How well do first-principles methods describe KPrTe2 (R-3m)?

Lattice constant a
- lab: 4.597 Å (single crystal, single-crystal X-ray diffraction)
- calculated, GGA-PBEsol: 4.56 Å

Volume
- lab: 37.21 Å³/atom (diffraction)
- calculated, PET-OMat-S (machine-learned potential): 38.77 Å³/atom
- calculated, r²SCAN: 38.3 Å³/atom
- calculated, GGA-PBE: 38.72 Å³/atom
- calculated, r2SCAN+rVV10: 37.42 Å³/atom
- calculated, GGA-PBEsol: 36.32 Å³/atom

Lattice constant c
- lab: 24.398 Å (single crystal, single-crystal X-ray diffraction)
- calculated, GGA-PBEsol: 24.21 Å